Simulation summary

KGaGe2Se6 (space group P1) / r2SCAN+rVV10 / theoretical Eg 2.09 eV
Li3N (space group Fm-3m) / r2SCAN meta-GGA / volume per atom 7.6 Å3/atom; vs experimental value: Li3N (P6/mmm): volume = 11.36 Å³/atom (diffraction)
MgVICl3 (space group P3m1) / r2SCAN+U / theoretical smallest direct gap 3.00 eV
Er2RhPtH (space group P4/mmm) / r2SCAN meta-GGA (remark: 4f levels left out) / theoretical Eg 0.00 eV
VWB4 (space group P6/mmm) / r2SCAN meta-GGA / B0 318 GPa
LiCdCl3 (space group R-3m) / HSE06+D3 / theoretical Eg 4.20 eV
Yb3Pt4 (space group R-3) / r2SCAN meta-GGA / volume per atom 19.9 Å3/atom; vs experimental value: volume = 19.28 Å³/atom (diffraction)
epsilon-molybdenum trioxide / r2SCAN+D4 / formation energy per atom -2.07 eV atom⁻¹; vs experimental value: MoO3 (Pnma): formation enthalpy = -1.929 eV/atom (298 K)
HTT lanthanum cuprate / r2SCAN meta-GGA / ρ_calc 7.14 g/cm³ / energy relative to the most stable decomposition products 29 meV per atom / cohesive energy of the solid 6.15 eV atom⁻¹; vs experimental value: La2CuO4 (Cmce): density = 7.03 g/cm³ (single crystal, annealed in N2)
NaFeSe2 (space group Pna21) / r2SCAN, at 0 K, by one route / Ps 46.3 μC cm⁻²
LiBiF4 (space group I41/a) / r2SCAN meta-GGA / ρ_calc 6.23 g/cm³ / energy relative to the most stable decomposition products -1 meV per atom / cohesive energy of the solid 4.01 eV atom⁻¹
Lu2MnSe4 (space group Fd-3m) / r2SCAN+rVV10 / volume per atom 26.1 Å3/atom
Mg2Cu2ZnSi (space group Ama2) / r2SCAN meta-GGA / ρ_calc 5.14 g/cm³ / energy relative to the most stable decomposition products 14 meV per atom / cohesive energy of the solid 3.09 eV atom⁻¹ / N(EF) 0.15 per eV per atom
CoSiO3 (space group R-3), double counting: following, kelvin: 600 / PBEsol+DMFT at 600 K, paramagnetic / PM-phase electronic gap within DMFT 4.6 eV / largest dynamically screened local magnetic moment along a single axis in the paramagnetic phase (DMFT) 2.9 Bohr magnetons / largest equal-time local moment along one axis in DMFT 2.90 Bohr magnetons
BaAlSiH (space group P3m1) / DFT (PBE) / theoretical smallest direct gap 1.17 eV
CuScS2 (space group R-3m) / r2SCAN+rVV10 / magnetization M 0.00 μ_B/atom
Pd5In4 (space group I4/mmm) / r2SCAN meta-GGA / volume per atom 17.1 Å3/atom
RbCoF4 (space group Cmcm) / r2SCAN+U / theoretical smallest direct gap 2.82 eV
Ni2MnCl6 (space group Pnnm) / r2SCAN+U+rVV10 / formation energy per atom -1.19 eV atom⁻¹
In2SiSe4 (space group I222) / r2SCAN+rVV10 / theoretical smallest direct gap 1.87 eV
LaRh2As2 (space group I4/mmm) / r2SCAN meta-GGA / B0 104 GPa
LaCo5 (space group Cmmm) / r2SCAN meta-GGA / ρ_calc 8.14 g/cm³ / energy relative to the most stable decomposition products 66 meV per atom / cohesive energy of the solid 4.55 eV atom⁻¹ / N(EF) 0.77 per eV per atom; vs experimental value: LaCo5 (CaCu5 type, P6/mmm): density = 8 g/cm³
LiCoP3O9 (space group P1) / r2SCAN+U / ρ_calc 3.24 g/cm³ / energy relative to the most stable decomposition products 6 meV per atom
Ni6Fe3Si3O16 (space group C2) / r2SCAN meta-GGA / magnetization M 0.57 μ_B/atom